First-principles data

Pb1 S1 Sn1 Te1 (R3m) / LAK / theoretical E_g: 0.55 eV
Re1 Se1 Te1 (P63mc) / PW91 / density of electronic states g(E) within roughly 0.2 eV on either side of the Fermi level: 0.819 states/eV per atom
Fe2Ni3 (I4/mmm) / DFT (PBE) / calculated density: 8.340 g/cm^3 / mean nearest-neighbour distance: 2.442 angstrom / a-axis length: 2.970 angstrom / length of lattice vector c: 13.00 angstrom / avg. 1NN shell distance (Ni site): 2.595 angstrom
P-gold(I) bromide, +2.4% biaxial strain parallel to (001) / HSE06 hybrid DFT / theoretical E_g: 2.35 eV
chromium tantalate (CrTaO4) (Cmmm), in the unit cell of CrVO4 / DFT (PBEsol) / mean nearest-neighbour distance: 1.874 angstrom / average of the 6 shortest interatomic distances from the Ta site: 1.936 angstrom
YScInN3 (I4mm) / PET-OMAD-S (machine-learned potential) / volume per atom: 12.7 Å^3/atom
titanium monosilicide (TiSi) (Cmmm), -1% biaxial strain parallel to (001) / DFT-LDA / volume per atom: 13.6 Å^3/atom
InGaNAs (P3m1) / DFT (PBEsol) / formation energy: 0.03 eV/atom
titanium nitride (TiN), -4.5% biaxial strain parallel to (001) / revPBE / lowest optical phonon frequency at Γ (imaginary shown as negative): 419.8 cm⁻¹
Al1 Cu1 Mn2 (Pmmm) / MACE-MPA-0 (machine-learned potential) / bulk modulus K: 129 GPa
corundum-type gallium oxide, under biaxial strain of +1% in the (0001) plane, other dimensions fixed / GFN1-xTB (tight binding) / energy difference ΔE with respect to the unstrained lattice: 2.269 meV atom⁻¹ / ⟨σ_∥⟩ (tension positive): 3.392 GPa
CsCl-type rubidium chloride, -1.2% biaxial strain parallel to (110) / GW (G₀W₀@PBEsol) / theoretical minimum direct energy gap: 7.792 eV [experimental value: unstrained RbCl (Fm-3m): band gap 8.3 eV]
ordered Sn0.25Si0.75O2 (Cmmm), -2.4% [001] uniaxial strain / HSE06 hybrid DFT / theoretical minimum direct energy gap: 5.994 eV
Co1 Cu1 Ni1 (Cm) / DFT (PBEsol) / volume per atom: 10.7 Å^3/atom
chalcopyrite copper indium sulfide (I-42d), +1% biaxial strain parallel to (001) / DFT (PBE) / volume per atom: 22.0 Å^3/atom [experimental value: unstrained CuInS2 (I-42d): volume 21.22 Å³/atom (diffraction)]
ordered AlAs0.25Sb0.75 (I-42m), +2.4% biaxial strain parallel to (001) / PBE+D3(BJ) / theoretical E_g: 0.82 eV
MoS2, sheet, +1.2% biaxial strain in its plane / HSE06@PBE / electron affinity: 4.10 eV
Al2 O6 Ti1 Y1 (Imm2) / DFT (PBE) / volume per atom: 10.0 Å^3/atom
Ag1 Au2 Sn1 (F-43m) / DFT (PBE) / volume per atom: 19.7 Å^3/atom
Cd2 Cl6 Zn1 (P-3m1), +1.5% [11-20] uniaxial strain / r2SCAN+D3(BJ) / theoretical E_g: 4.27 eV
In2AlP2As (P3m1) / GFN1-xTB (tight binding) / elastic stiffness c44: 16.77 GPa / Poisson's ratio ν_H in the Hill approximation: 0.345 / empirically estimated Vickers hardness: 3.264 GPa / polycrystalline P-wave velocity: 4.560 km s⁻¹ / polycrystalline shear wave velocity: 2.218 km s⁻¹ / Θ_D (elastic): 254.5 K
ordered Hf0.25Ti0.75Si (Pmn21), Pmn21 atomic arrangement with 20% mixed pairs / LAK (remark: doubtful: it includes the strain energy of another functional's geometry) / ΔE relative to the P21/m ordered structure (30% unlike pairs): -6.706 meV atom⁻¹
Cu2S (P43212), +1% uniaxial strain along [110], other dimensions held / DFT (PBEsol) / electron effective mass m*: 0.29 mₑ
iron selenide (FeSe) (R-3m) / DFT (PBEsol) / magnetization M: 0.00 μB/atom